First-principles data

Within GFN1-xTB (tight binding), TaNb$_{3}$S$_{4}$Se$_{4}$ in #156 is found to have a volume of 16.9 Å³/atom.

Within MS2, ordered In$_{0.875}$Ga$_{0.125}$As in #25 is found to have a volume of 27.6 Å³/atom.

As measured, YAu2In (Fm-3m) has a volume of 20.47 Å³/atom (diffraction). L21 YAu$_{2}$In was studied in PET-OMAD-S (machine-learned potential), where its volume equals 20.4 Å³/atom.

InSbTe$_{3}$ in #160 was studied in PBE+D3(BJ), where its volume equals 30.8 Å³/atom.